Computed values

Task: estimate the PBE result for L12 Ni<sub>3</sub>Sn (Pm-3m).
Answer: V/N 13 Å3/atom
When Ni3Sn (Pm-3m) is measured, the volume is 13.03 Å³/atom (diffraction).

Task: estimate the r2SCAN+rVV10 result for YbBrCl (Pnma).
Answer: V/N 24 Å3/atom

Task: estimate the r²SCAN result for SrAu<sub>2</sub>Al<sub>2</sub> (P4/nmm).
Answer: V/N 21 Å3/atom

Task: estimate the HSEsol result for Tl<sub>4</sub>CdF<sub>6</sub> (I4/mmm).
Answer: V/N 20 Å3/atom